CaPt5 (P6/mmm): theory against experiment

Lattice constant a. Calculations give 5.358 Å with r²SCAN, 5.385 Å with PBE and 5.313 Å with PBEsol. Experiment gives 5.322 Å.

Lattice constant c. Calculations give 4.388 Å with r²SCAN, 4.375 Å with PBEsol and 4.421 Å with PBE. In the lab it is 4.368 Å (Cu5Ca type).